Crystal  Space group  System  measured  Theory  net magnetic moment μ [μB per atom]
tetragonal Co₄Ni₄N  I4/mmm  ε = +3.6% along [001], all other strain components zero  -  MS1  1.02
TiAl3-type VPt₃  -  -  saturation moment per atom 0.025 μB (4.2 K, high-field magnetization to 150 kOe)  DFT-LDA  0.00
cubic FeCo₄Pt  F4̄3m  -  -  r2SCAN meta-GGA  1.83
tetragonal RuPt₆Ni  P4/mmm  -  -  PBEsol+SOC  0.07
trigonal V₅S₂Se₄Te₄  P3m1  in the unit cell of Sn₅S₂Se₄Te₄  -  rev-vdW-DF2  0.41
tetragonal CrTi₂NbN₄  I4̄m2  -  -  HSE06 hybrid DFT  0.39
tetragonal Sc₅CoGa₄  P4/mmm  -2% biaxial strain parallel to (001)  -  LDA (VWN)  0.05
tetragonal ScMn₂Al₄  I4/mmm  in the unit cell of ScMn₂Ga₄  -  r2SCAN+rVV10  0.62